DFT results

r2SCAN+rVV10 gives AuBr₂Cl₂K₂ [Fmmm] an electrons per atom (filled shells, Cl 3p) of 5.6 and a band centre from the valence band top (filled shells, Cl 3p) of -3.39 eV. r2SCAN+rVV10 shifted to the HSE06 gap predicts that C₁₅H₁₄Br₂N₂O₃ [P1̄] has a refractive index at long wavelengths of 1.86, an electronic permittivity of 3.46, a refractive index at 589 nm of 1.96, a birefringence at long wavelengths of 0.603, a birefringence at 589 nm of 0.760 and a Abbe number of 10. r2SCAN + SOC predicts that Ba₃InS₆Y [R3̄c] has a valence spin splitting of 0.00 meV, a valence spin splitting coefficient α of 0.00 eV Å, a conduction spin splitting of 0.00 meV and a conduction spin splitting coefficient α of 0.00 eV Å. r2SCAN meta-GGA predicts that Cd₃F₁₂Rb₄Sr [Im3̄m] has a mean Bader basin volume (Rb) of 26.8 Å³, a mean Bader basin volume (Sr) of 15.7 Å³, a mean Bader basin volume (Cd) of 13.9 Å³ and a mean Bader basin volume (F) of 16.5 Å³. r2SCAN meta-GGA predicts that Ta6Co16Ge7 [Fm-3m] has a mean Bader basin volume (Ta) of 15.0 Å³, a mean Bader basin volume (Co) of 11.5 Å³ and a mean Bader basin volume (Ge) of 12.8 Å³. r2SCAN meta-GGA predicts that Ta2Cr3Co [R-3m] has a quadrupole coupling size (Cr) of 5.12 MHz, a highest NQR line (Cr) of 2.61 MHz, a field gradient Vzz (Co) of -4.12 ×10²¹ V/m², a field gradient's asymmetry (Co) of 0.00, a quadrupole coupling size (Co) of 41.9 MHz and a highest NQR line (Co) of 8.97 MHz. r2SCAN meta-GGA gives IrNi₅Rh₂ [I4/mmm] a states at Fermi level with spin-orbit coupling of 1.18 per eV per atom and a cohesive energy with spin-orbit coupling of 4.94 eV/atom. r2SCAN+rVV10 gives Cu₃I₂O₆Se₂ [C2/m] an electron mass within layers of 1.1 m_e, an electron density of states mass of 1.5 m_e, an effective density of conduction states at 300 K of 4.6e+19 per cm³, a distance to the next conduction band of its spin of 0.03 eV, a hole mass of 2.3 m_e and a hole mass within layers of 1.9 m_e. r2SCAN meta-GGA gives ScW [P4/nmm] a mean Bader basin volume (Sc) of 14.2 Å³ and a mean Bader basin volume (W) of 25.4 Å³. r2SCAN+rVV10 gives BaSb₂Se₄ [P2₁/c] an elastic constant (C46) of 0.2 GPa. r2SCAN meta-GGA predicts that La₂Sn₂Y₃ [C2/m] has a states at the Fermi level of 0.54 per eV per atom. r2SCAN meta-GGA predicts that AuN₂PTi₄ [P6̄m2] has a nearest neighbours (Ti–N) of 2.08 Å, a nearest neighbours (Ti–P) of 2.47 Å and a nearest neighbours (Ti–Au) of 2.84 Å. r2SCAN + SOC predicts that KNa₂OPS₃ [Cm] has a r2SCAN gap with the coupling of 3.63 eV. r2SCAN meta-GGA gives ScNi2Sn [P63/mmc] an interband ε2 (3 eV) of 15 and an interband ε2 (5 eV) of 12. r2SCAN+rVV10 gives Ba5Bi3O [I4/mcm] a magnetic moment of 0.00 μB per atom. r2SCAN meta-GGA predicts that BaTeO3 [P21/c] has a volume of 19.6 Å³ per atom. In the lab, BaTeO3 (P21/m) shows a volume of 18.76 Å³/atom (diffraction).